r2SCAN meta-GGA run on Al3PSb2 in P3m1, -1.6% uniaxial strain along [0001] finished: lattice parameter a = 4.217 Å, c-axis length = 20.33 Å, volumetric mass density = 3.769 g/cm^3, average distance from each atom to its closest neighbor = 2.511 Å, shortest Sb–X distance (X in the first shell) = 2.611 Å, d_max from Sb to its first coordination shell = 2.644 Å
MS-B86bl run on CrB-type SrSi in Cmcm (remark: doubtful) finished: avg. Fermi velocity v_F = 3.803 10⁵ m/s
HSE06 hybrid DFT run on Cu2CdSiSTe3 in Cm finished: lattice parameter a = 8.437 Å, unit-cell edge length b = 8.523 Å, c-axis length = 7.053 Å, volumetric mass density = 5.485 g/cm^3, average distance from each atom to its closest neighbor = 2.400 Å, interaxial angle β in the conventional cell = 125.4 degrees
DFT (PBEsol) run on CoSnCl4F2 in P-1 finished: cell volume per atom = 20 A^3/atom
DFT (PBEsol) run on GeO2 in Pna2_1 finished: formation energy = -1.7 eV atom⁻¹ [measured: GeO2 (phase not stated): formation enthalpy = -535 kJ/mol]
MACE-MPA-0 (machine-learned potential) run on NiPdZn2As2 in P-4m2 finished: cell volume per atom = 17 A^3/atom
r2SCAN meta-GGA run on Li2PtO3 (lithium platinum oxide) in C2/m, +1.5% uniaxial strain along [100] (remark: without LO-TO splitting) finished: highest-frequency Γ mode without LO–TO splitting = 605 1/cm
DFT-LDA run on OsOCl2 in Immm finished: density of states within about 0.2 eV of the Fermi energy = 0.221 states/eV per atom, avg. Fermi velocity v_F = 8.062 10⁵ m/s
r2SCAN meta-GGA run on RbNaZn2As2 (rubidium sodium zinc arsenide) in P-3m1 finished: lattice thermal conductivity at 300 K, averaged over x, y and z = 2.755 W/(m·K), phonon thermal conductivity κ_ph in the plane normal to c at 300 K = 3.681 W/(m·K), κ_L,c(300 K) = 0.902 W/(m·K), orientation-averaged phonon thermal conductivity at 300 K for isotopically pure material = 2.791 W/(m·K)
rVV10 run on Al2PAs in R-3m, +2.4% biaxial strain in the (0001) plane finished: density of states within about 0.2 eV of the Fermi energy = 0.359 states/eV per atom
PET-OMat-S (machine-learned potential) run on Hg2Be3S5 in R3m finished: G_H = 32.63 GPa, aggregate Young's modulus Y (VRH) = 84.18 GPa, C11 = 94.10 GPa, C12 = 40.68 GPa, C13 = 45.02 GPa, C33 = 174.8 GPa
vdW-DF2 run on Sn2Hg2STe2Se in Pm (remark: doubtful: it relaxed to a cell whose proportions differ from the given one's by over 8%) finished: density of states within about 0.2 eV of the Fermi energy = 0.439 states/eV per atom
r2SCAN meta-GGA run on CdInAsS in R3m finished: min. optical phonon freq. at Γ (imag. as negative) = 42.47 1/cm
DFT-LDA run on NaCdPO4 in I-4, +3% biaxial strain in the (100) plane finished: cell volume per atom = 15 A^3/atom [measured: unstrained NaCdPO4 (Pna21): volume = 12.71 Å³/atom (diffraction)]
r2SCAN meta-GGA run on InAl3AsBi3 in Amm2 finished: min. optical phonon freq. at Γ (imag. as negative) = 36.93 1/cm, lattice thermal conductivity at 300 K, averaged over x, y and z = 12.38 W/(m·K), orientation-averaged phonon thermal conductivity at 300 K for isotopically pure material = 12.38 W/(m·K)
BLYP run on C15 NbCo2 in Fd-3m, +2% biaxial strain in the (001) plane finished: density of states within about 0.2 eV of the Fermi energy = 1.802 states/eV per atom, strain energy per atom = 9.497 meV per atom, mean in-plane normal stress in the tension-positive convention = 5.649 GPa